| crystal | symmetry | system | method | remark | result | measured |
|---|---|---|---|---|---|---|
| Cd3In2GaP3Se3 | Cm | - | rMS-RPBEl | - | formation energy -0.4 eV/atom | - |
| monoclinic K2ThSnS4 (potassium thorium tin sulfide) | P2/m, #10 | using the Tl2ThSnS4 cell parameters | DFT-PBEsol | - | static dielectric constant 20 | - |
| CuHgInS3 | P1 | - | DFT-r2SCAN | - | volume 23 Å³/atom | - |
| AgAlO2 | P63/mmc | +2% uniaxial strain along [0001] | HISS | - | calculated smallest direct gap 4.559 eV | - |
| YInO3 | Pnma | +1.5% shear strain between [001] and [010] | DFT-PBEsol | - | static dielectric constant 39 | unstrained YInO3 (hexagonal, P63cm): static permittivity 10 (298 K, impedance analysis) |
| tetragonal intermetallic TiZn2Al | P4/mmm, #123 | - | PET-OMAD-S (machine-learned potential) | - | formation energy -0.3 eV/atom | - |
| tetragonal Ti4C5 (titanium carbide) | I4/m, #87 | - | DFT-r2SCAN | - | lowest optical phonon at the zone centre (negative if imaginary) 258.0 cm⁻¹ | - |
| tetragonal LaRuNAs | P4/nmm, #129 | - | PBEsol+DMFT | - | calculated band gap 0.0 eV | - |
| orthorhombic ScVO4 (scandium vanadium oxide) | Cmcm, #63 | - | DFT-HSE06 | - | calculated band gap 4.6 eV | ScVO4 (I41/amd): optical gap 3.49 eV (77 K, lowest band of the luminescence excitation spectrum) |
| hexagonal Ba3B2Ti3O12 | P-62m, #189 | (0001) biaxial strain, ε = +0.8% | PET-OMat-S+D3(BJ) (machine-learned potential) | - | energy relative to the unstrained cell 1.287 meV/atom; mean in-plane stress, positive in tension 1.927 GPa | - |
| trigonal Ga5AlP5As | P3m1, #156 | - | DFT-PBEsol | - | lowest optical phonon at the zone centre (negative if imaginary) 47.31 cm⁻¹; mean lattice thermal conductivity at 300 K 53.80 W/(m K); lattice thermal conductivity across the c axis at 300 K 61.60 W/(m K); mean lattice thermal conductivity at 300 K with a single isotope of each element 56.20 W/(m K) | - |
| trigonal AlGeSb | P-3m1, #164 | using the GaGeSb cell parameters | DFT-r2SCAN | - | calculated band gap 0.0 eV | - |
| tetragonal CaZnPb2As4 (calcium zinc lead arsenide) | I-4, #82 | - | PET-OMat-S (machine-learned potential) | - | elastic constant C44 12.49 GPa; Poisson's ratio (Hill average) 0.384; longitudinal speed of sound in a polycrystal 3.122 km/s; transverse speed of sound in a polycrystal 1.356 km/s; elastic Debye temperature 144.6 K | - |
| GaBrCl2 | P1 | on the lattice of InBrCl2 | N12-SX | - | calculated band gap 3.8 eV | - |
| tetragonal CsRbNa2S2 (cesium rubidium sodium sulfide) | P4mm, #99 | - | SG4 | - | volume 29 Å³/atom | - |
| triclinic Na3LuBrCl5 | P1, #1 | - | DFT-r2SCAN | - | density 3.121 g/cm³; mean distance to the nearest neighbour 2.657 Å; lattice constant a 7.015 Å; lattice constant b 7.063 Å; lattice constant c 7.316 Å; mean distance from the Na site to its first shell of neighbours 2.905 Å | - |
| rhombohedral BaBiO3 | R-3, #148 | uniaxial strain ∥ [0001]: -1.6% | DFT-HSE06 | - | calculated band gap 1.0 eV | - |
| monoclinic TaMo2N (tantalum molybdenum nitride) | C2/m, #12 | - | DFT (LDA) | - | density of states within about 0.2 eV of the Fermi level 0.554 states/eV per atom; mean Fermi velocity 4.874 10⁵ m/s | - |
| rhombohedral Sn6SiS2O6 | R3m, #160 | - | rVV10 | - | volume 22 Å³/atom | - |
| hexagonal LiICl2 | P6_3/mmc, #194 | - | r²SCAN+D4 | - | hole mass (harmonic mean over directions) 0.947 m_e | - |
| NaYO2 | P63/mmc | +2% uniaxial strain along [11-20] | DFT-PBEsol | without LO-TO splitting | highest zone-center phonon frequency 512 cm-1 | - |
| orthorhombic intermetallic RuAl2 | Pnma, #62 | - | DFT-PBEsol | - | density of states within about 0.4 eV of the Fermi level 0.385 states/eV per atom; shear modulus (Hill average) 88.12 GPa; Young's modulus (Hill average) 226.2 GPa; energy relative to the I4/mmm structure 64.18 meV/atom; Poisson's ratio (Hill average) 0.283; longitudinal speed of sound in a polycrystal 6.848 km/s | - |
| monoclinic Li2MgSnSe4 (lithium magnesium tin selenide) | P2/m, #10 | - | HISS | - | volume 21 Å³/atom | - |
| monoclinic In6P4SbAs | Cm, #8 | (010) biaxial strain, ε = +3% | DFT-PBEsol | - | volume 28 Å³/atom | - |